the rubidium thallium manganese oxide RbTlMnO4 (No. 1) was studied in r2SCAN, where its largest single-site spin moment (m_max) equals 0.930 Bohr magnetons. MgCoO2 (Pmc21) (-2.25% biaxial strain in the (001) plane, other dimensions held) was studied in PBEsol, where its largest single-site spin moment (m_max) equals 2.231 Bohr magnetons and its mean biaxial stress (tension positive) equals -7.333 GPa. KNiMo2O8 (P-3m1) was studied in r2SCAN, where its largest single-site spin moment (m_max) equals 1.980 Bohr magnetons. Within LDA, the sodium chromium sulfide NaCrS2 (No. 166) (cell parameters taken from NaCrSe2) is found to have a largest single-site spin moment (m_max) of 3.198 Bohr magnetons. In the lab, unstrained NaCrS2 (O3-type layered, rhombohedral, R-3m) shows an ordered moment of 3 μB (for Cr, quoted experimental value).